compound  symmetry  theory  finite-temperature volume V at 300 K (DFT-PBEsol, vibrations included) [A^3/atom]  measured
ordered Ba0.2Sr0.8O  I4/m  PBEsol, at 300 K with vibrations  17.85  -
Pd4Sn7Bi  P-43m  PBEsol, at 300 K with vibrations  23.06  -
AgNa3O2  Ibam  PBEsol, at 300 K with vibrations  14.87  volume = 14.74 Å³/atom (diffraction)
Ca2Zn2HfN4  R-3m  PBEsol, at 300 K with vibrations  12.53  -
Al3CoO6  R3  PBEsol, at 300 K with vibrations  8.63  -
SnCs3F5  Pm  PBEsol, at 300 K with vibrations  25.83  -
ThP2  Pnma  PBEsol, at 300 K with vibrations  21.21  -
calcite-type gallium borate  -  PBEsol, at 300 K with vibrations  8.70  volume = 8.53 Å³/atom (100 K, diffraction)